First-principles data

r2SCAN+SOC predicts that a thin film exposing the (11-20) face of tantalum(IV) carbide (around 11 angstroms thick, outermost carbon swapped out for phosphorus) has an electron work function of 4.39 eV.
PBE predicts that a thin film exposing the (110) face of titanium monosilicide (film thickness ~7 Å) has an electron work function of 4.45 eV.
PBEsol predicts that trigonal TaSiC2 (P3m1, trigonal) has a DOS within ~0.4 eV of E_F of 0.258 states/eV per atom.
r2SCAN+D3(BJ) predicts that rhombohedral Sn2GeSi (R3m, rhombohedral) (remark: doubtful: the gap is so narrow that the bands may be inverted) has an electron effective mass m* of 0.02 m_e.
In the lab, ZnMgO2 (alloy, P63mc) shows a band gap of 4.5 eV (film). HSE06@PBE predicts that trigonal ZnMgO2 (11-20) (P3m1, trigonal) (d_slab = 4.9 Å) has a calculated energy gap of 3.99 eV.
r2SCAN gives the neutral Sc vacancy (V_{Sc}) (site 4 of 5) in monoclinic AlInSc5N7 (Cm, monoclinic) (supercell size: 28 atoms) (remark: doubtful: the moment doesn't fit the electron count, so bands are partly filled on this k-mesh) a calculated max. energy gap near E_F of 1.196 eV and a calculated energy separation between the highest filled and lowest empty states of 0.000 eV.
PBEsol predicts that tetragonal Al2CuNi (110) (P4/mmm, tetragonal) (d_slab = 6.1 Å) has an electron work function of 4.79 eV.
MACE-MPA-0 (machine-learned potential) gives the neutral O vacancy (V_{O}) (next to 6 Mg) in rhombohedral Zn2Mg3O5 (R-3m, rhombohedral) (40-atom supercell, referenced to the pure elements) a formation energy E_f of 7.14 eV.